{"formula": "GaNbO4", "sg": "I41md", "xc": "r²SCAN", "volume [Å³ per atom]": 10.9, "expt.": "GaNbO4 (C2): volume = 12.59 Å³/atom (diffraction)"}
{"formula": "tetragonal ordered Cs0.5Rb0.5NaSe0.5Te0.5", "sg": "P4mm", "xc": "LDA", "volume [Å³ per atom]": 32.8}